DFT results

| crystal | symmetry | system | theory | remark | result | measured |
|---|---|---|---|---|---|---|
| RuTiS4 | Cmmm | at 7.5 GPa | r2SCAN | - | computed energy gap 0.00 eV | - |
| Sn2GeSi | No. 25 | uniaxially strained by +1% along [001], zero transverse strain | LDA | doubtful | N(E) within ~0.2 eV of EF 0.092 states/eV per atom | - |
| GeC3 | No. 115 | - | HSE06@PBE | - | computed direct gap Eg,dir 2.377 eV | - |
| SnGe | P63mc | +0.8% uniaxial strain along [11-20] | r2SCAN | without LO-TO splitting | highest Γ-point phonon frequency 235 1/cm | - |
| Nb2WMo | No. 10 | - | LDA | - | cell length a 2.747 Å; length of lattice vector b 4.480 Å; c 5.266 Å; ρ 12.11 g/cm^3; average nearest-neighbour interatomic distance 2.742 Å; lattice angle β of the conventional cell 99.89 deg | - |
| Te (tellurium) | No. 51 | - | MACE-MPA-0 (machine-learned potential) | doubtful | bulk modulus B0 42 GPa | Te (P3221): bulk modulus 19 GPa |
| ZnGeN2 (zinc germanium nitride) | No. 187 | under 12 GPa pressure | PBE+D3(BJ) | - | N(E) within ~0.2 eV of EF 0.285 states/eV per atom; ⟨vF⟩ 4.033 10⁵ m/s | - |
| Zn2PBr | No. 160 | - | PET-MAD-S 1.6+D3(BJ) (machine-learned potential) | - | frequency of the lowest Γ-point optical mode (negative values denote imaginary frequencies) 56.39 1/cm | - |
| RuNbO4 | No. 65 | - | PW91 | - | N(E) within ~0.2 eV of EF 0.606 states/eV per atom; degree of spin polarisation around EF -45.77 %; maximum site-projected spin moment 0.770 Bohr magnetons | - |
| ZrNiSi2 | No. 123 | - | PBE | - | cell length a 3.946 Å; c 3.753 Å; ρ 5.856 g/cm^3; average nearest-neighbour interatomic distance 2.723 Å | - |
| Ti4SiGe3 | Cm | - | PBEsol | - | mean bond length between the Ti site and its 10 nearest neighbours 2.839 Å | - |
| Fe4Pt | No. 166 | in the Fe4Co lattice | PBE | - | average nearest-neighbour interatomic distance 2.395 Å; mean bond length between the Pt site and its 8 nearest neighbours 2.500 Å | - |
| Pb2AlNbO6 | P4/mmm | on the lattice of Pb2FeNbO6 | PBE | - | average nearest-neighbour interatomic distance 2.138 Å; mean bond length between the Al site and its 6 nearest neighbours 2.015 Å | - |
| Ti2Pt2GeSi | No. 160 | - | PBE0 | - | computed direct gap Eg,dir 2.734 eV | - |
| Hf3Zr2O10 | No. 166 | biaxially strained by +3% in the (10-10) plane | PET-OMat-S (machine-learned potential) | - | average volume per atom 11.3 Å^3/atom | - |
| SiGe | No. 9 | biaxially strained by -2% in the (010) plane | GFN1-xTB (tight binding) | - | computed energy gap 0.00 eV | Si0.5Ge0.5 (alloy, amorphous): optical gap 1.43 eV (film, hydrogenated a-Si,Ge:H, about 50 at.% Ge, magnetron sputtered, Tauc plot) |
| rock-salt zinc sulfide | No. 225 | - | PBEsol | - | bulk modulus B0 100 GPa | bulk modulus 103.6 GPa (6-coordinate, high-pressure phase) |
| Gd3Co11Si4 | No. 191 | - | PBE+U | - | net spin moment 0.76 μB per atom | - |
| Cd2Zn3S3Se2 | No. 160 | biaxially strained by +0.8% in the (0001) plane | WC | - | me* 0.13 mₑ | - |
| Y2O2Te (yttrium oxytelluride) | No. 139 | +2% biaxial strain in (001), no Poisson relaxation | r2SCAN | - | me* 1.50 mₑ | - |
| MnO2 (manganese dioxide) | No. 102 | biaxially strained by +2% in the (001) plane | PBE | doubtful | hole effective mass (harmonic mean over directions) 2.220 mₑ; ΔE vs. the undeformed cell 7.856 meV per atom | - |
| CdZnSeTe | No. 25 | biaxially strained by +1% in the (001) plane | rSCAN | - | computed energy gap 1.21 eV | - |
| NdFe5Ga7 | Imm2 | - | PBE | - | E_form -0.28 eV/atom | - |
| Ta2Nb2AsBi3 | No. 5 | - | PET-OMAD-S (machine-learned potential) | without LO-TO splitting | highest Γ-point phonon frequency 241 1/cm | - |
| MgZnSSe | No. 156 | - | PBE | - | average volume per atom 23.4 Å^3/atom | - |
| Cu2InAlO4 | P2/m | - | PBE | - | hole effective mass (harmonic mean over directions) 1.115 mₑ | - |
| AlBP2 | No. 6 | -1% uniaxial deformation along [001] | PBE | - | average volume per atom 16.1 Å^3/atom | - |
| CLYC (CLYC) | - | - | PBEsol | - | computed energy gap 4.85 eV | band gap 7.5 eV (estimate from optical spectroscopy) |
| SrSe (strontium selenide) | No. 225 | sheared by +1.2% between the [001] and [110] axes | HSE06@PBE | - | computed direct gap Eg,dir 3.627 eV | unstrained SrSe (NaCl structure, Fm-3m): smallest direct gap 4.47 eV (2 K, at X) |
| AlSb (aluminum antimonide) | No. 123 | - | PBEsol | - | average volume per atom 25.0 Å^3/atom | AlSb (F-43m): volume 28.86 Å³/atom (diffraction) |
| CaZrO3 (calcium zirconate) | No. 99 | - | AM05 | doubtful: the cell is unstable against strain in DFT | second-order elastic constant C11 232.4 GPa; second-order elastic constant C12 54.86 GPa; second-order elastic constant C13 89.12 GPa; second-order elastic constant C33 110.9 GPa; second-order elastic constant C44 -22.71 GPa | - |
| Au4CuIn2Sn | No. 25 | - | LDA | doubtful: it includes the strain energy of another functional's geometry | E_form -0.09 eV/atom | - |